Simulation summary

TiHf2VO8 (Pmmm) by PET-OMat-S (machine-learned potential) -> Voigt–Reuss–Hill shear modulus 103.4 GPa, polycrystalline Young's modulus (Hill) 267.5 GPa, Poisson's ratio (Voigt–Reuss–Hill average) 0.293, longitudinal wave speed c$_{L}$ in a polycrystal 7.130 km s⁻¹, shear sound speed (polycrystalline) 3.857 km s⁻¹, Debye temperature derived from elastic moduli 565.8 K
monoclinic Mg$_{6}$ZnO$_{7}$ (C2/m, No. 12) by rigid-ion Morse (force field) -> Voigt–Reuss–Hill shear modulus 102.4 GPa, polycrystalline Young's modulus (Hill) 256.2 GPa, Poisson's ratio (Voigt–Reuss–Hill average) 0.251, longitudinal wave speed c$_{L}$ in a polycrystal 8.713 km s⁻¹, shear sound speed (polycrystalline) 5.027 km s⁻¹, Debye temperature derived from elastic moduli 785.7 K
monoclinic Ta$_{5}$NbN$_{6}$ (Cm, No. 8) by PET-MAD-S 1.6 (machine-learned potential) -> Voigt–Reuss–Hill shear modulus 169.6 GPa, polycrystalline Young's modulus (Hill) 421.7 GPa, Poisson's ratio (Voigt–Reuss–Hill average) 0.243, longitudinal wave speed c$_{L}$ in a polycrystal 6.189 km s⁻¹, shear sound speed (polycrystalline) 3.607 km s⁻¹, Debye temperature derived from elastic moduli 528.0 K
Al7N2P3As2 (Imm2) by PET-OMat-S (machine-learned potential) -> Voigt–Reuss–Hill shear modulus 51.61 GPa, polycrystalline Young's modulus (Hill) 130.8 GPa, Poisson's ratio (Voigt–Reuss–Hill average) 0.267, Vickers hardness H$_{V}$ from an empirical formula 7.793 GPa, longitudinal wave speed c$_{L}$ in a polycrystal 7.309 km s⁻¹, shear sound speed (polycrystalline) 4.120 km s⁻¹
rhombohedral GaAlN$_{2}$ (R$\bar{3}$m, No. 166) by DFT (LDA) -> Voigt–Reuss–Hill shear modulus 189.6 GPa, polycrystalline Young's modulus (Hill) 456.4 GPa, c$_{11}$ 567.8 GPa, c$_{12}$ 123.8 GPa, c$_{13}$ 76.97 GPa
tetragonal ScGaB$_{2}$N$_{4}$ (P$\bar{4}$2m, No. 111) by PET-OMat-S (machine-learned potential) -> Voigt–Reuss–Hill shear modulus 48.56 GPa, polycrystalline Young's modulus (Hill) 135.5 GPa, c$_{11}$ 296.5 GPa, c$_{12}$ 161.4 GPa, c$_{13}$ 156.7 GPa, c$_{33}$ 425.9 GPa
orthorhombic CoNiCu (Imm2, No. 44) by EAM (force field) -> Voigt–Reuss–Hill shear modulus 71.32 GPa, polycrystalline Young's modulus (Hill) 186.6 GPa, Poisson's ratio (Voigt–Reuss–Hill average) 0.308, longitudinal wave speed c$_{L}$ in a polycrystal 5.373 km s⁻¹, shear sound speed (polycrystalline) 2.830 km s⁻¹, Debye temperature derived from elastic moduli 420.3 K
Cr4AlS8 (F-43m) by PET-OMat-S (machine-learned potential) -> Voigt–Reuss–Hill shear modulus 52.37 GPa, polycrystalline Young's modulus (Hill) 127.7 GPa, c$_{11}$ 135.9 GPa, c$_{12}$ 45.61 GPa, c$_{44}$ 57.83 GPa, Poisson's ratio (Voigt–Reuss–Hill average) 0.219
bct Sn (I4/mmm, No. 139) by PET-OMat-S (machine-learned potential) -> Voigt–Reuss–Hill shear modulus 7.35 GPa, polycrystalline Young's modulus (Hill) 20.99 GPa, c$_{11}$ 56.61 GPa, c$_{12}$ 51.10 GPa, c$_{13}$ 31.46 GPa, c$_{33}$ 107.5 GPa; vs experiment: Sn (I41/amd): Young's modulus = 49.9 GPa (cast); Sn (tetragonal, I41/amd): shear modulus = 18.4 GPa
cubic WO$_{3}$ (Pm$\bar{3}$m, No. 221) by DFT (LDA) -> Voigt–Reuss–Hill shear modulus 136.0 GPa, polycrystalline Young's modulus (Hill) 347.7 GPa, c$_{11}$ 678.3 GPa, c$_{12}$ 52.03 GPa, c$_{44}$ 71.76 GPa
hexagonal W$_{3}$MoTe$_{8}$ (P$\bar{6}$m2, No. 187) by r2SCAN+rVV10 -> Voigt–Reuss–Hill shear modulus 31.72 GPa, polycrystalline Young's modulus (Hill) 75.32 GPa, c$_{11}$ 136.7 GPa, c$_{12}$ 28.51 GPa, c$_{13}$ 11.19 GPa
tetragonal Ta$_{5}$Nb$_{2}$Ru$_{7}$ (P4/mmm, No. 123) by MACE-MPA-0 (machine-learned potential) -> Voigt–Reuss–Hill shear modulus 61.63 GPa, polycrystalline Young's modulus (Hill) 168.2 GPa, c$_{11}$ 318.1 GPa, c$_{12}$ 134.8 GPa, c$_{13}$ 152.9 GPa, c$_{33}$ 343.1 GPa
Mg2GeZnS4 (No. 99) by PET-OMAD-S (machine-learned potential) -> Voigt–Reuss–Hill shear modulus 47.02 GPa, polycrystalline Young's modulus (Hill) 116.5 GPa, c$_{11}$ 135.9 GPa, c$_{12}$ 49.59 GPa, c$_{13}$ 38.07 GPa, c$_{33}$ 146.3 GPa
rhombohedral MgCdZn$_{2}$O$_{4}$ (R3m, No. 160) by MACE-MPA-0+D3(BJ) (machine-learned potential) -> Voigt–Reuss–Hill shear modulus 31.61 GPa, polycrystalline Young's modulus (Hill) 86.99 GPa, c$_{11}$ 170.7 GPa, c$_{12}$ 87.15 GPa, c$_{13}$ 83.55 GPa, c$_{33}$ 205.6 GPa
CuPt-ordered Ga$_{2}$PAs (R3m, No. 160) by DFT-PBEsol -> Voigt–Reuss–Hill shear modulus 48.04 GPa, polycrystalline Young's modulus (Hill) 119.2 GPa, c$_{11}$ 148.9 GPa, c$_{12}$ 44.95 GPa, c$_{13}$ 35.97 GPa
monoclinic Pd$_{3}$Co$_{3}$Si$_{2}$Ge (Pm, No. 6) by MACE-MPA-0 (machine-learned potential) -> Voigt–Reuss–Hill shear modulus 60.18 GPa, polycrystalline Young's modulus (Hill) 162.5 GPa, Poisson's ratio (Voigt–Reuss–Hill average) 0.350, longitudinal wave speed c$_{L}$ in a polycrystal 5.449 km s⁻¹, shear sound speed (polycrystalline) 2.616 km s⁻¹, Debye temperature derived from elastic moduli 371.4 K
antifluorite Mg2Sn (Fm-3m) by DFT-PBE -> Voigt–Reuss–Hill shear modulus 26.01 GPa, polycrystalline Young's modulus (Hill) 64.34 GPa, c$_{11}$ 69.44 GPa, c$_{12}$ 26.36 GPa, c$_{44}$ 29.51 GPa, Poisson's ratio (Voigt–Reuss–Hill average) 0.237; vs experiment: shear modulus = 34.2 GPa (single crystal, isotropic average of measured single-crystal elastic constants), C11 = 82.4 GPa (sound velocities), C12 = 20.8 GPa, C44 = 36.6 GPa (sound velocities)
In2Ga2Sb3As (Pmm2) by PET-MAD-S 1.6 (machine-learned potential) -> Voigt–Reuss–Hill shear modulus 25.43 GPa, polycrystalline Young's modulus (Hill) 64.76 GPa
SnGe (P63mc) by GFN1-xTB (tight binding) -> Voigt–Reuss–Hill shear modulus 23.95 GPa, polycrystalline Young's modulus (Hill) 64.01 GPa, c$_{11}$ 99.39 GPa, c$_{12}$ 51.30 GPa, c$_{13}$ 41.90 GPa, c$_{33}$ 117.1 GPa
cubic IrSi (P2$_{1}$3, No. 198) by DFT-r2SCAN -> Voigt–Reuss–Hill shear modulus 94.78 GPa, polycrystalline Young's modulus (Hill) 254.6 GPa, c$_{11}$ 390.0 GPa, c$_{12}$ 210.2 GPa, c$_{44}$ 98.18 GPa, Poisson's ratio (Voigt–Reuss–Hill average) 0.343
orthorhombic InBAsSb (Pmm2, No. 25) by MACE-MPA-0 (machine-learned potential) (remark: doubtful: the cell is unstable against strain in DFT) -> Voigt–Reuss–Hill shear modulus 12.52 GPa, polycrystalline Young's modulus (Hill) 34.95 GPa
hexagonal TaGeC$_{2}$ (P6$_{3}$mc, No. 186) by PET-MAD-S 1.6 (machine-learned potential) -> Voigt–Reuss–Hill shear modulus 84.76 GPa, polycrystalline Young's modulus (Hill) 220.3 GPa, c$_{11}$ 323.0 GPa, c$_{12}$ 83.86 GPa, c$_{13}$ 136.1 GPa, c$_{33}$ 290.1 GPa
SrPbZrHfO6 (Pm) by SevenNet-l3i5 (machine-learned potential) -> Voigt–Reuss–Hill shear modulus 57.80 GPa, polycrystalline Young's modulus (Hill) 151.2 GPa
trigonal InAlSb$_{2}$ (P3m1, No. 156) by DFT-PBE -> Voigt–Reuss–Hill shear modulus 23.08 GPa, polycrystalline Young's modulus (Hill) 58.53 GPa, c$_{11}$ 75.60 GPa, c$_{12}$ 28.93 GPa, c$_{13}$ 20.20 GPa
trigonal InGaAlP$_{3}$ (P3m1, No. 156) by PET-OMat-S (machine-learned potential) -> Voigt–Reuss–Hill shear modulus 39.93 GPa, polycrystalline Young's modulus (Hill) 100.9 GPa, c$_{11}$ 129.4 GPa, c$_{12}$ 43.76 GPa, c$_{13}$ 36.75 GPa, c$_{33}$ 145.6 GPa
GaAs by DFT-PBE -> Voigt–Reuss–Hill shear modulus 40.43 GPa, polycrystalline Young's modulus (Hill) 99.17 GPa, c$_{11}$ 98.74 GPa, c$_{12}$ 41.27 GPa, c$_{44}$ 50.82 GPa; vs experiment: shear modulus = 46.6 GPa, Young's modulus = 116 GPa, C11 = 118 GPa (zincblende), C12 = 53.5 GPa (293 K), C44 = 59.4 GPa (zincblende, single crystal, pure)
monoclinic SnGePb$_{3}$ (Cm, No. 8) by PET-OMat-S (machine-learned potential) -> Voigt–Reuss–Hill shear modulus 11.88 GPa, polycrystalline Young's modulus (Hill) 31.52 GPa
rhombohedral In$_{2}$GaAlS$_{6}$ (R3, No. 146) by MACE-MPA-0 (machine-learned potential) -> Voigt–Reuss–Hill shear modulus 16.91 GPa, polycrystalline Young's modulus (Hill) 47.01 GPa, c$_{11}$ 118.7 GPa, c$_{12}$ 71.29 GPa, c$_{13}$ 39.33 GPa, c$_{33}$ 111.5 GPa
monoclinic ZnHg$_{5}$S$_{6}$ (Pm, No. 6) by Stillinger-Weber (force field) -> Voigt–Reuss–Hill shear modulus 22.80 GPa, polycrystalline Young's modulus (Hill) 61.60 GPa, Poisson's ratio (Voigt–Reuss–Hill average) 0.351, longitudinal wave speed c$_{L}$ in a polycrystal 3.710 km s⁻¹, shear sound speed (polycrystalline) 1.777 km s⁻¹, Debye temperature derived from elastic moduli 205.8 K
cubic TiNiAl$_{2}$ (Fm$\bar{3}$m, No. 225) by PET-OMat-S (machine-learned potential) -> Voigt–Reuss–Hill shear modulus 29.37 GPa, polycrystalline Young's modulus (Hill) 81.20 GPa, c$_{11}$ 139.8 GPa, c$_{12}$ 102.8 GPa, c$_{44}$ 40.05 GPa, Poisson's ratio (Voigt–Reuss–Hill average) 0.382
rhombohedral Eu$_{2}$OTe (R$\bar{3}$m, No. 166) by MACE-MPA-0 (machine-learned potential) -> Voigt–Reuss–Hill shear modulus 22.10 GPa, polycrystalline Young's modulus (Hill) 58.65 GPa, c$_{11}$ 75.41 GPa, c$_{12}$ 53.65 GPa, c$_{13}$ 39.18 GPa, c$_{33}$ 94.53 GPa
tetragonal SrAl$_{2}$PbO$_{6}$ (P4/mmm, No. 123) by MACE-MPA-0 (machine-learned potential) -> Voigt–Reuss–Hill shear modulus 59.34 GPa, polycrystalline Young's modulus (Hill) 154.3 GPa, c$_{11}$ 184.8 GPa, c$_{12}$ 108.0 GPa, c$_{13}$ 91.30 GPa, c$_{33}$ 209.7 GPa